DFT results

zirconium germanate (Cmmm) by GGA-PBE => bulk modulus 198 GPa; vs experiment: ZrGeO4 (I41/a): bulk modulus 238 GPa (high-pressure angle-dispersive powder X-ray diffraction)
HfTaNb2N4 (R-3m) by MACE-MPA-0 (machine-learned potential) => bulk modulus 321 GPa
In2AlSb2As (P3m1) by PET-OMat-S (machine-learned potential) => bulk modulus 44 GPa
cubic aluminum antimonide by r²SCAN => bulk modulus 56 GPa; vs experiment: bulk modulus 58.2 GPa (zincblende)